Computed values

At the DFT-r2SCAN level, K2Ba2OTe2 [No. 139] shows a net spin moment of 0.00 μB per atom.
At the DFT-r2SCAN level, the Mg-Pd-Cu-Au compound MgPdCuAu [No. 129] shows an average volume per atom of 15.0 Å³ per atom.
At the r2SCAN+U level, Mn3(BO3)2 [No. 9] shows an average volume per atom of 11.1 Å³ per atom. When Mn3(BO3)2 (Pnnm) is measured, the volume is 10.35 Å³/atom (diffraction).
According to DFT-r2SCAN, zirconium nickel hydride (Zr2Ni2H) [No. 6] has a bulk modulus B of 147 GPa.
At the DFT-PBE level, lithium barium germanide (Li2BaGe) [No. 59] shows a formation enthalpy of -0.41 eV per atom.
According to LAK, NaBaP [P-62m] has an average volume per atom of 28.8 Å³ per atom. As measured, it has a volume of 28.37 Å³/atom (diffraction).
At the DFT-PBEsol level, SmPd2As2 [I4/mmm] shows a f-electron excitation energy to the unoccupied bands in the Hubbard-I approximation of 6.2 eV.
At the r2SCAN+U level, NaFe5O8 [R-3m] shows a highest magnetic moment on any atom of 3.95 μB, a μ_0M of 0.39 T and an energy of the lowest non-ferromagnetic order relative to the ferromagnetic state of -253 meV per magnetic atom.
At the DFT-r2SCAN level, the Y-Pt-Ga compound YPtGa2 [No. 63] (no spin) shows a theoretical density of 9.60 g/cm^3, a cohesive energy (E_coh) of 4.89 eV per atom and a density of states at the Fermi level of 0.347 per eV per atom.
At the r2SCAN+rVV10 level, Tl2SiF6 [No. 225] shows a theoretical density of 6.32 g/cm^3 and a cohesive energy (E_coh) of 4.54 eV per atom. Experiment gives it a density of 5.72 g/cm³.
At the r2SCAN+rVV10 level, strontium iodide (SrI) [No. 72] shows a net spin moment of 0.00 μB per atom.
According to DFT-r2SCAN, the Ir-Pb-Bi compound Ir3PbBi2 [No. 191] has a net spin moment of 0.00 μB per atom.